First-principles data

Within r2SCAN meta-GGA, GeBiSb3Te7 (P3m1) is found to have an electron effective mass m* of 0.20 mₑ.
La2NiHfO6 (P4/mmm) was studied in MACE-MPA-0 (machine-learned potential), where its lowest ω_opt(Γ) (< 0 if imaginary) equals -109.3 cm-1.
Ti2SiGe (Pmmm) (-0.5% biaxial strain in the (001) plane) was studied in r2SCAN meta-GGA, where its electronic DOS in a window of about ±0.2 eV centered on the Fermi energy equals 0.529 states/eV per atom.
MgAg3 (Pm-3m, cubic) (keeping the MgPd3 lattice) was studied in CHGNet 0.3.0 (machine-learned potential), where its polycrystalline shear modulus in the Voigt-Reuss-Hill approximation equals 32.53 GPa, its aggregate Young's modulus Y (VRH) equals 91.14 GPa, its elastic constant C11 equals 174.4 GPa, its elastic constant C12 equals 142.4 GPa, its elastic constant C44 equals 52.15 GPa and its VRH Poisson's ratio equals 0.401.
Within SevenNet-0 (machine-learned potential), ScGa2AlN4 (P-42m, tetragonal) (under an applied pressure of 4 GPa) is found to have a mean atomic volume of 11.9 Å^3/atom.
NaSr2O6Br (Fm-3m, cubic) was studied in HSE06@PBE, where its computed band-gap energy equals 2.87 eV.
hexagonal diamond Si was studied in DFT (PBEsol), where its polycrystalline shear modulus in the Voigt-Reuss-Hill approximation equals 60.68 GPa, its aggregate Young's modulus Y (VRH) equals 149.8 GPa, its elastic constant C11 equals 185.6 GPa, its elastic constant C12 equals 53.94 GPa and its elastic constant C13 equals 38.51 GPa. Experimentally, Si (Fd-3m) has a shear modulus of 66.7 GPa (298 K, Voigt-Reuss-Hill average) and a Young's modulus of 165 GPa (bulk).
Within SevenNet-0 (machine-learned potential), Sr2SnHfO6 (P4/mmm) is found to have a mean atomic volume of 14.1 Å^3/atom.
Li2MnF5 (C2/c, monoclinic) (uniaxial ε_[010] = +2%, ε_⊥ = 0) was studied in DFT (PBEsol) (remark: not the ground state), where its magnetic moment per atom equals 0.50 μB per atom.
Fe2AsBr (P3m1, trigonal) (under an applied pressure of 4 GPa) was studied in HSE06 hybrid DFT, where its maximum spin magnetic moment on a single atom equals 2.903 μ_B.
Within BLYP, NaAs (P2_12_12_1, orthorhombic) is found to have a B_0 of 20 GPa.
Mg4SnSiO8 (F-43m) was studied in PBE+D3(BJ), where its computed band-gap energy equals 3.07 eV.
A nanosheet of Sb2Te3 (ε_biax = +3% in plane) was studied in HSEsol, where its valence band maximum below the vacuum level equals 5.59 eV.
Within PBE+D3(BJ), Bi2Sc4SeTe8 (Cm, monoclinic) is found to have a hole eff. mass (directional harmonic avg.) of 0.342 mₑ.
TiCu (Pm-3m) (on the lattice of ScCu) was studied in r2SCAN meta-GGA, where its magnetic moment per atom equals 0.53 μB per atom.
Sr2H2ClBr (P4mm, tetragonal) was studied in DFT (PBEsol), where its mean atomic volume equals 19.9 Å^3/atom.
Within DFT (PBE), FeSi2 (Fmmm, orthorhombic) is found to have an electronic DOS in a window of about ±0.4 eV centered on the Fermi energy of 0.378 states/eV per atom and a maximum spin magnetic moment on a single atom of 1.159 μ_B.
Within DFT (PBEsol), ilmenite-type MnNiO3 ((11-20)-plane biaxial strain: -2.4%, cell clamped out of plane) (remark: doubtful) is found to have a hole eff. mass (directional harmonic avg.) of 1.254 mₑ.
Ga3N2Sb (P3m1) was studied in r2SCAN meta-GGA, where its computed band-gap energy equals 0.00 eV.
ordered CdSe0.5Te0.5 (Pmn2_1, orthorhombic) (shear strain of +6.75% between the [001] and [100] directions) was studied in PET-OMat-S (machine-learned potential), where its energy relative to the unstrained structure equals 5.361 meV/atom and its shearing stress (τ) equals 0.776 GPa.
Sc2InAlN4 (Pmmm, orthorhombic) (+1.5% (001) biaxial strain) was studied in DFT (PBEsol), where its electron effective mass m* equals 0.27 mₑ.
Within DFT (PBEsol), ordered Cd0.75Mg0.25Se (P-43m, cubic) is found to have a theoretical density of 5.109 g/cc, an avg. NN distance r_NN of 2.594 Å, a cell parameter a of 6.038 Å and a mean bond length between the Mg site and its 4 nearest neighbours of 2.574 Å.
B2 NiAl (under an applied pressure of 4 GPa) was studied in DFT-LDA, where its mean atomic volume equals 11.0 Å^3/atom. In experiments on NiAl (Pm-3m) at ambient pressure, the volume is 11.96 Å³/atom (diffraction).
Sn2ZrTiO6 (Amm2, orthorhombic) ((001)-plane biaxial strain: +1.5%, cell clamped out of plane) was studied in DFT (PBE), where its energy relative to the unstrained structure equals 5.194 meV/atom and its mean in-plane stress σ_∥ (positive = tensile) equals 4.148 GPa.
Within DFT (PBE), ordered MnP0.5As0.5 (Pmn2_1, orthorhombic) (+1.5% (001) biaxial strain) is found to have a spin polarization near the Fermi level of -39.22 % and a maximum spin magnetic moment on a single atom of 1.784 μ_B.
Within DFT (PBE), W6Mn6B (Fd-3m, cubic) is found to have a maximum spin magnetic moment on a single atom of 0.530 μ_B.
CuFeAsO4 (Pnma) was studied in r2SCAN meta-GGA, where its maximum spin magnetic moment on a single atom equals 3.640 μ_B.
Within DFT (PBEsol), SnZr3Ge4 (P-43m, cubic) is found to have a formation enthalpy of 0.34 eV atom⁻¹.
Within DFT (PBEsol), RbKNb2O6 (Amm2, orthorhombic) is found to have a cell parameter a of 3.983 Å, a cell parameter along the b axis of 7.968 Å, a cell length c of 8.249 Å, a theoretical density of 5.155 g/cc and an avg. NN distance r_NN of 2.099 Å.
Pt3IrAl4 (R3, rhombohedral) was studied in r2SCAN meta-GGA, where its mean atomic volume equals 14.4 Å^3/atom.
Within PET-MAD-S 1.6 (machine-learned potential), In5N2Sb2As (C2, monoclinic) is found to have a polycrystalline shear modulus in the Voigt-Reuss-Hill approximation of 29.90 GPa, an aggregate Young's modulus Y (VRH) of 78.44 GPa, a VRH Poisson's ratio of 0.312, an isotropic aggregate V_P of 4.167 km s⁻¹, a transverse elastic wave velocity in the polycrystal of 2.179 km s⁻¹ and a Θ_D (elastic) of 250.7 K.
In2Ga2SSe3 (P3m1, trigonal) (-2% (0001) biaxial strain) was studied in PBE+D3(BJ) (remark: doubtful), where its hole eff. mass (directional harmonic avg.) equals 0.425 mₑ.